Computed values

Formula & Symmetry & System & Theory & Remark & Result & observed \\
\hline
orthorhombic SbSI & #62 & - & PBE+D3(BJ) & - & theoretical band gap E$_g$ 1.56 eV & band gap 1.9 eV (powder, room-temperature diffuse reflectance) \\
orthorhombic MnFe$_2$Pt$_4$Ni$_5$ & #47 & - & SevenNet-l3i5 (machine-learned potential) & - & shear modulus (VRH average) 71.58 GPa; Hill Young's modulus E$_H$ 192.0 GPa; VRH Poisson's ratio 0.341; longitudinal wave speed c$_L$ in a polycrystal 4.739 km/s; S-wave velocity of the polycrystalline material 2.326 km/s; Debye temperature from elastic constants 330.9 K & - \\
Sc2GeSiO7 & Cm & - & mBJ & doubtful & hole effective mass (harmonic mean over directions) 3.284 m₀ & - \\
P2Se3 & P21/c & - & HSE06@PBE & - & theoretical direct band gap 2.362 eV & - \\
rhombohedral InCrO$_3$ & #161 & +2% biaxial strain in the (10-10) plane, other dimensions held & PBE & - & average nearest-neighbour interatomic distance 2.044 Å; shortest bond length from O to its first coordination sphere 2.011 Å; longest O–neighbour distance in the first coordination sphere 2.310 Å & - \\
monoclinic ordered Sn$_{0.125}$Si$_{0.875}$C & #6 & +1.5% biaxial strain in the (001) plane, other dimensions held & PBE & doubtful & electron effective mass 0.37 m₀ & - \\
trigonal ordered TiS$_{1.5}$Se$_{0.5}$ & #156 & -1.6% biaxial strain in the (0001) plane & PBE+D3(BJ) & - & strain perpendicular to the (0001) plane 0.769 % & - \\
rhombohedral TiWN$_2$ & #166 & at 3 GPa & PET-OMat-S (machine-learned potential) & - & volume 9.8 Å³ per atom & - \\
hexagonal AgCl & #186 & - & LDA & - & volume 23.9 Å³ per atom & AgCl (Fm-3m): volume 21.33 Å³/atom (diffraction) \\
hexagonal NbW$_3$S$_8$ & #187 & - & LDA & doubtful: it includes the strain energy of another functional's geometry & E$_{form}$ -1.06 eV atom⁻¹ & - \\
1T-TaS2 & P-3m1 & - & PBE+D3(BJ) & - & density of states N(E) averaged over approximately E$_F$ ± 0.2 eV 0.465 states/eV per atom; mean carrier speed at the Fermi energy 5.598 10⁵ m/s; shear modulus (VRH average) 41.03 GPa; Hill Young's modulus E$_H$ 97.85 GPa; elastic tensor component C$_{11}$ 184.5 GPa; elastic tensor component C$_{12}$ 31.57 GPa & - \\
monoclinic Sr$_2$AlTaO$_6$ & #12 & +3% uniaxial strain along [010], other dimensions held & HSEsol & - & theoretical direct band gap 4.961 eV & - \\
anti-NiAs-type NbN & - & -0.8% uniaxial strain along [1-100] & r2SCAN & - & theoretical band gap E$_g$ 0.00 eV & unstrained NbN (δ, cubic, Fm-3m): band gap 0 eV (a metal, no gap) \\
cubic AlSb & - & -1.5% biaxial strain in the (001) plane & r2SCAN & - & volume 28.9 Å³ per atom & unstrained AlSb (F-43m): volume 28.86 Å³/atom (diffraction) \\
α-Li$_2$O & - & +3.6% biaxial strain in the (110) plane, other dimensions held & HSE06+D3(BJ) & doubtful: it includes the strain energy of another functional's geometry & E$_{strain}$ 36.20 meV per atom & - \\
Si2N2O & Cmc21 & +1% uniaxial strain along [001] & PBE & - & static dielectric constant 6.2 & unstrained Si2N2O (Cmc21): static permittivity 4.8 (ceramic, at 10 GHz) \\
Janus SnSSe & - & - & rev-vdW-DF2 & - & volume 24.6 Å³ per atom & - \\
monoclinic ordered ScSbSe$_{0.5}$Te$_{2.5}$ & #8 & - & PET-OMAD-S (machine-learned potential) & without LO-TO splitting & highest-frequency Γ mode without LO–TO splitting 236 1/cm & - \\
orthorhombic Ba$_2$YZn$_4$O$_8$ & #65 & - & PBE & - & volume 14.4 Å³ per atom & - \\
monoclinic ordered WReSe$_{3.5}$Te$_{0.5}$ & #6 & - & LDA & doubtful: it includes the strain energy of another functional's geometry & E$_{form}$ -0.31 eV atom⁻¹ & - \\
FeMoPBi & Pm & - & revPBE & - & density of states N(E) averaged over approximately E$_F$ ± 0.2 eV 0.805 states/eV per atom; spin polarization near the Fermi level -8.55 %; maximum local spin moment 1.351 Bohr magnetons & - \\
trigonal AgAuCuIn & #156 & - & PET-MAD-S 1.6 (machine-learned potential) & - & volume 17.5 Å³ per atom & - \\
tetragonal CSi$_3$ & #115 & at 3 GPa & GFN1-xTB (tight binding) & - & volume 15.7 Å³ per atom & - \\
AlRu & R-3m & - & PBE+rVV10L & - & density of states N(E) averaged over approximately E$_F$ ± 0.2 eV 0.749 states/eV per atom; mean carrier speed at the Fermi energy 4.209 10⁵ m/s & - \\
trigonal BiSb$_5$Se$_6$ & #156 & - & LDA & doubtful: it includes the strain energy of another functional's geometry & E$_{form}$ -0.26 eV atom⁻¹ & - \\
trigonal Cu$_2$ZnPbO$_4$ & #164 & - & revTPSS & doubtful: it includes the strain energy of another functional's geometry & E$_{form}$ -0.60 eV atom⁻¹ & - \\
Bi4NO4I & C2/m & - & LDA & - & theoretical direct band gap 0.188 eV & - \\
tetragonal Hg$_2$CrO$_4$ & #139 & - & PW91 & - & theoretical band gap E$_g$ 0.00 eV & - \\
trigonal In$_6$P$_5$As & #156 & - & GFN1-xTB (tight binding) & - & volume 26.9 Å³ per atom & - \\
hexagonal MnTe & #194 & +1% biaxial strain in the (11-20) plane & PBEsol & - & volume 21.4 Å³ per atom & unstrained MnTe (Fm-3m): volume 26.73 Å³/atom (diffraction) \\
β-quartz SiO$_2$ & - & - & PBE0@PBE & - & theoretical band gap E$_g$ 8.14 eV & SiO2 (amorphous, fused silica): band gap 9.0 eV (298 K) \\
rhombohedral ScAlIn$_2$O$_6$ & #146 & -1.2% biaxial strain in the (10-10) plane & PBEsol & - & volume 11.1 Å³ per atom & - \\